First-principles data

Task: estimate the r²SCAN+D3(BJ) result for BiSbSeTe$_2$ [Cm] ((001) in-plane biaxial strain of +1.5%).
Answer: cell volume per atom 32 Å3/atom

Task: estimate the DFT (r2SCAN) result for half-Heusler ZrCoBi (+0.75% axial strain in the [110] direction).
Answer: cell volume per atom 20 Å3/atom

When unstrained FeAsS (P21/c) is measured, the volume is 14.62 Å³/atom (diffraction).
Q: What does PET-OMat-S (machine-learned potential) give for FeAsS [P21/c] (-3% biaxial strain in the (100) plane)?
A: The cell volume per atom is 14 Å3/atom.

Q: What does PBE+U give for CsKMn2F6 [P4/mmm]?
A: The cell volume per atom is 16 Å3/atom.

Task: estimate the DFT (PBE) result for Li$_2$GaAlO$_4$ [C222$_1$] ((001) in-plane biaxial strain of -1%).
Answer: cell volume per atom 11 Å3/atom

Task: estimate the DFT (PBEsol) result for Ta$_3$VO$_{10}$ [Amm2].
Answer: cell volume per atom 16 Å3/atom

Task: estimate the MACE-MPA-0 (machine-learned potential) result for Ru3PtVSi5 [P4mm].
Answer: cell volume per atom 13 Å3/atom

Task: estimate the DFT (PBE) result for Co$_2$Ni$_2$GeSi$_3$ [Pm] ((001) in-plane biaxial strain of +1.6%).
Answer: cell volume per atom 13 Å3/atom

Q: What does DFT (r2SCAN) give for LiSrZrNbO$_6$ [F$\bar{4}$3m]?
A: The cell volume per atom is 13 Å3/atom.

Q: What does DFT (PBE) give for HfTiW$_2$N$_4$O$_4$ [Cm]?
A: The cell volume per atom is 13 Å3/atom.

Task: estimate the DFT (PBEsol) result for Zn$_2$GaAl$_3$O$_8$ [Cm].
Answer: cell volume per atom 10 Å3/atom

Task: estimate the PET-MAD-S 1.6 (machine-learned potential) result for MgHg4Se2Te3 [I-4m2].
Answer: cell volume per atom 32 Å3/atom

Measurements on MgSiP2 (I-42d) find a volume of 20.65 Å³/atom (diffraction).
Task: estimate the DFT (PBE) result for chalcopyrite MgSiP$_2$.
Answer: cell volume per atom 21 Å3/atom

As measured, unstrained CaCd2P2 (P-3m1) has a volume of 22.28 Å³/atom (diffraction).
Q: What does MACE-MPA-0 (machine-learned potential) give for CaCd$_2$P$_2$ [P$\bar{3}$m1] (-1.6% axial strain in the [11$\bar{2}$0] direction)?
A: The cell volume per atom is 23 Å3/atom.

Q: What does DFT (PBEsol) give for Sn$_5$Ge$_3$C$_2$ [Cm]?
A: The cell volume per atom is 23 Å3/atom.

Task: estimate the DFT (PBE) result for Ge3Si3N8 [Pm] (+2.4% biaxial strain in the (100) plane).
Answer: cell volume per atom 12 Å3/atom